DFT (r2SCAN) run on tetragonal RuCu3Al4 (P4/mmm, No. 123) (remark: without LO-TO splitting) finished: highest optical phonon frequency at Γ = 420 cm-1
hybrid DFT (HSE06) run on monoclinic InB3P2Sb2 (C2, No. 5) finished: formation energy from the elements = 0.17 eV per atom
r2SCAN+D3(BJ) run on monoclinic Hf4S5Te3 (Pm, No. 6), +1.6% uniaxial strain along [100], other dimensions held finished: average nearest-neighbor distance ⟨d_NN⟩ = 2.625 Å, minimum distance from Te to its nearest neighbors = 2.882 Å, maximum first-shell Te–neighbour separation r_max = 2.909 Å
hybrid DFT (HSE06) run on β-bismuth tetratitanate, +0.5% uniaxial strain along [010] finished: volume = 12.1 Å3/atom [lab value: unstrained Bi2Ti4O11 (C2/m): volume = 12.24 Å³/atom (diffraction)]
PET-OMat-S (machine-learned potential) run on rhombohedral LaAu2Al (R-3m, No. 166) (remark: doubtful: it relaxed to a cell whose proportions differ from the given one's by over 8%) finished: formation energy from the elements = -0.73 eV per atom
DFT (PBEsol) run on cubic Mn3PdC (Pm-3m, No. 221) (remark: not the ground state) finished: volume = 11.6 Å3/atom
DFT (PBEsol) run on trigonal LaZrPd2Ge2 (P-3m1, No. 164), on the lattice of LaZrNi2Ge2 (remark: without LO-TO splitting) finished: highest optical phonon frequency at Γ = 285 cm-1
DFT (LDA) run on tetragonal cadmium diarsenide (I4122, No. 98), -1% biaxial strain in the (001) plane finished: E_strained − E_unstrained = 0.975 meV atom⁻¹, ⟨σ_∥⟩ (tension positive) = -0.652 GPa